HSE06@PBE predicts that ordered CdS₀.₅Te₀.₅ (P4̄m2) has a calculated band gap of 1.1 eV.
GGA-PBE gives Ta1 W6 (I4/mmm) (+0.75% equibiaxial strain in (001)) a calculated band gap of 0.0 eV.
r²SCAN+rVV10 gives Co3 Fe1 Mn1 Pd3 (Pmmm) (strained +4.5% in shear between [100] and [001]) a calculated band gap of 0.0 eV.
Experimentally, Au1 In1 (phase not stated) has a band gap of 0 eV (a metal, no gap). PBE+D3(BJ) predicts that Au1 In1 (R3̄m) has a calculated band gap of 0.0 eV.
LAK gives Hf1 P2 Sr1 (R3̄m) (P = 0.5 GPa) a calculated band gap of 0.0 eV.
HSE06@PBE predicts that Hg1 Pb1 S2 (P3m1) (lattice parameters set to PbCdS₂ values) has a calculated band gap of 1.4 eV.
GGA-PBEsol gives Ga1 In1 Sb3 Y1 (C2/m) a calculated band gap of 0.0 eV.
r²SCAN+rVV10 gives RuCoNiSi6 (P3m1) (+1.5% biaxial strain in the (0001) plane) a calculated band gap of 0.0 eV.
GGA-PBE predicts that Ba2HfZrO6 (P4/mmm) (+0.75% uniaxial strain along [001]) has a calculated band gap of 3.4 eV.
PW91 predicts that Co1 Ge1 Ni1 Si1 (P2₁) (-1% equibiaxial strain in (100)) has a calculated band gap of 0.0 eV.
Experiment gives MoS1.5Se0.5 (alloy, P63/mmc) an optical gap of 1.79 eV (1 layer, photoluminescence). GW (G₀W₀@PBE) gives ordered MoS₁.₅Se₀.₅ (P3m1) (under uniaxial strain of -0.5% in the [11̄00] direction) (remark: doubtful) a calculated band gap of 1.1 eV.
HSE03 gives Cu1 K1 N2 Te1 (P4̄m2) a calculated band gap of 0.0 eV.